First-principles data

Ga11O15N in P1 by DFT-HSE06 => magnetic moment 0.00 μB/atom
Ti3Se4 in P63/m by r²SCAN+D4 => smallest principal plasma frequency ħω_p 1.58 eV, intermediate-to-maximum principal plasma frequency ratio 0.96, flat-surface solar absorptance 57 %, −ε′/ε″ (633 nm) 0.00, reflectivity at 633 nm 38 %, 633 nm reflectivity contrast between light polarizations 3 points
Li6BP3O8 in Imm2 by DFT-r2SCAN => calculated Kane energy EP of the lowest direct interband transition 3.74 eV
AgGaSi2As4 in Pc, temperature: 300, grain: 50 by DFT-r2SCAN => κL,c(300 K) from DFT (r2SCAN) + phonon BTE 7.67 W/mK, ratio of polycrystalline to single-crystal lattice thermal conductivity for 50 nm grains at 300 K in r2SCAN 30 %
NbCrBa2O6 in Fm-3m by a learned potential, Reuss's bound at 300 K, on a structure that the potential relaxed and DFT didn't => KR (300 K, MLIP) 170.8 GPa
Pt7Fe3 in C2/m by DFT-r2SCAN => ΔEf -0.27 eV per atom
NiTe2 in Pnma by DFT-PBEsol => cell volume per atom 21.8 Å^3/atom [measured: NiTe2 (P-3m1): volume 22.94 Å³/atom (diffraction)]
In2LiGeAs in R3m by r²SCAN+rVV10 => ρ_calc 5.36 g cm⁻³, decomposition energy (negative if stable) 17 meV/atom, energy of cohesion 3.13 eV per atom, DOS(EF) 0.01 per eV per atom
NiPt3Si4 in P21/m by DFT-r2SCAN => bulk modulus K 189 GPa
LiBiS2 in I41/amd by DFT-r2SCAN => magnetic moment 0.00 μB/atom
(10-14)-oriented V3ScB8 surface in P6/mmm by DFT-r2SCAN => surface formation energy 2.48 J/m2
Al2Mg3BaSi2O10F2 in C2 by DFT-HSE06 => cell volume per atom 12.3 Å^3/atom